Task: estimate the LDA result for TlPbCl2Br (space group #51) (at 3 gigapascals).
Answer: V/N 29 A^3/atom

Task: estimate the LDA result for face-centered cubic Au.
Answer: elastic stiffness coefficient c44 37.79 GPa, ν (Hill average) 0.438, longitudinal sound velocity vl (polycrystalline) 3.408 km s⁻¹, transverse elastic wave velocity in the polycrystal 1.129 km s⁻¹ and elastic Debye temperature θD 150.1 K
In the lab, it shows a C44 of 42 GPa (fcc), a Poisson's ratio of 0.42 (fcc, as drawn), a longitudinal speed of sound of 3.24 km/s (approximate), a transverse speed of sound of 1200 m/s (293 K, hard drawn) and a Debye temperature of 155 K (single crystal, from elastic constants, from literature single-crystal elastic constants).

Task: estimate the r²SCAN result for Pb3Zr2O7 (space group I4/mmm).
Answer: average electron effective mass 0.43 m_e

Q: What does GGA-PBE give for Zr2CS MAX phase (space group #194) (remark: doubtful: it includes the strain energy of another functional's geometry)?
A: The formation energy from the elements is -1.5 eV/atom.